Simulation summary

Calculations on B3N2Sb (P3m1) with MACE-MPA-0 (machine-learned potential) yield a volume of 10.2 Å³ per atom.
Calculations on the Ni-In compound NiIn2 (I4/mcm) with PET-OMat-S (machine-learned potential) yield a volume of 19.0 Å³ per atom.
Calculations on MgIr3 (Imm2) (at 12 GPa) with PET-OMat-S (machine-learned potential) yield a volume of 14.1 Å³ per atom.
With HISS, we obtain for Nb2BSb (P63/mmc) a volume of 16.1 Å³ per atom.
With GGA-PBEsol, we obtain for lithium aluminum diselenide (P-4m2) a volume of 22.6 Å³ per atom.
Calculations on the Hf-Zr-Al compound HfZrAl2 (Amm2) with PET-OMAD-S (machine-learned potential) yield a volume of 18.9 Å³ per atom.
With rVV10, we obtain for Ta2Sn2S7Se (P3m1) (-0.75% uniaxial strain along [11-20]) a volume of 22.1 Å³ per atom.
With GGA-PBEsol, we obtain for In4Al2AsSb5 (P3m1) a volume of 31.7 Å³ per atom.
With GAM, we obtain for the Mg-La-Y compound MgLa2Y (P4mm) a volume of 34.1 Å³ per atom.
Calculations on Rb2GeF4Br2 (I4/mmm) with GGA-PBEsol yield a volume of 24.9 Å³ per atom.
Calculations on MgCdSSe (P3m1) (ε_biax = -1.5% in the (0001) plane) with PET-OMAD-S (machine-learned potential) yield a volume of 24.9 Å³ per atom.
Calculations on tetradymite-type Bi2Te2Se (R-3m) (-1.5% uniaxial deformation along [1-100]) with rVV10 yield a volume of 33.9 Å³ per atom.
With PET-OMat-S (machine-learned potential), we obtain for La2Pd2SiAs (P-6m2) (at 2 GPa) a volume of 22.1 Å³ per atom.
With HSE, we obtain for CaAg2Sn2 (Fmmm) a volume of 24.7 Å³ per atom.
With PET-OMAD-S (machine-learned potential), we obtain for Al2BP3 (I-4m2) a volume of 17.2 Å³ per atom.
Calculations on HgTe (Pmmn) with Stillinger-Weber (force field) yield a volume of 38.7 Å³ per atom. As measured, HgTe (F-43m) has a volume of 33.50 Å³/atom (diffraction).